Calculated properties

When trigonal Mo₂TaSe₂Te₄ (P3m1) is calculated with rev-vdW-DF2, the volume is 24.9 Å³/atom.
When monoclinic Cu₂Cd₂MgO₅ (Cm) is calculated with DFT (PBEsol) (remark: not the ground state), the volume is 12.5 Å³/atom.
Experiment gives RuLuBa2O6 (Fm-3m) a volume of 14.15 Å³/atom (diffraction). We ran r2SCAN meta-GGA on double perovskite RuLuBa₂O₆ (input cell with Fm-3m symmetry) and found that its volume is 14.3 Å³/atom.
Measurements on ZnS (P63mc) find a volume of 19.78 Å³/atom (16-layer polytype, diffraction). When hexagonal ZnS (P6₃mc) is calculated with DFT (PBEsol), the volume is 19.2 Å³/atom.
When Sn4Ta4TeSe3 (I4mm) (-2% biaxial strain in the (001) plane) is calculated with HSE06+D3(BJ), the volume is 20.7 Å³/atom.
We ran DFT (PBEsol) on rhombohedral Pt₂NiCo₄Ru (R3̄m) and found that its volume is 12.2 Å³/atom.
We ran r2SCAN meta-GGA on cubic SnZn₆SiNF (F4̄3m) and found that its volume is 15.4 Å³/atom.
We ran MACE-MPA-0 (machine-learned potential) on Cu2CdSnSeTe3 (Cm) and found that its volume is 29.7 Å³/atom.
We ran r2SCAN meta-GGA on tetragonal RuMnLuGe₂ (I4̄m2) and found that its volume is 16.9 Å³/atom.
We ran PET-OMat-S (machine-learned potential) on rhombohedral FeRh₄ (R3̄m) and found that its volume is 13.7 Å³/atom.
We ran WC on orthorhombic PtCo₂ (Cmcm) (moments aligned in the same direction) and found that its volume is 12.2 Å³/atom.
We ran SG4 on YAg5Al2 (I4/mmm) and found that its volume is 17.7 Å³/atom.
In the lab, Fe3Se4 (C2/m) shows a volume of 17.70 Å³/atom (diffraction). When monoclinic Fe₃Se₄ (C2/m) is calculated with PET-OMat-S (machine-learned potential), the volume is 16.5 Å³/atom.
When cubic Ta₃Ba₄NaO₁₂ (Im3̄m) is calculated with DFT (PBEsol), the volume is 14.0 Å³/atom.
We ran MACE-MPA-0 (machine-learned potential) on rhombohedral PdKF₆ (R3̄m) (-2.4% [11̄00] uniaxial strain) and found that its volume is 17.5 Å³/atom.
When rhombohedral H₄PbPCl₃ (R3) is calculated with SCAN+rVV10, the volume is 19.3 Å³/atom.
We ran PET-OMat-S (machine-learned potential) on triclinic SnTiMg₄O₈ (P1̄) ((001) in-plane biaxial strain of -1.5%) and found that its volume is 12.3 Å³/atom.
When Ti2As (Pnma) is calculated with r2SCAN meta-GGA, the volume is 16.0 Å³/atom.
We ran r2SCAN meta-GGA on LuHf2NbO8 (I-4m2) and found that its volume is 13.3 Å³/atom.
When tetragonal CuCoTi (I4mm) (at 2.5 GPa) is calculated with DFT (PBEsol), the volume is 12.1 Å³/atom.
We ran PET-OMat-S (machine-learned potential) on tetragonal Al₄CuCo₂Ru (I4/mmm) ((001) in-plane biaxial strain of +1.5%) and found that its volume is 12.6 Å³/atom.
We ran DFT-LDA on Cs3Au2I (P4/mmm) and found that its volume is 36.0 Å³/atom.
When triclinic C₄I₄S₃ (P1̄) is calculated with rVV10, the volume is 26.3 Å³/atom.
We ran r2SCAN+rVV10 on orthorhombic Sn₂Al₂AgLiSe₈ (Imm2) (+1.5% [001] uniaxial strain) and found that its volume is 23.4 Å³/atom.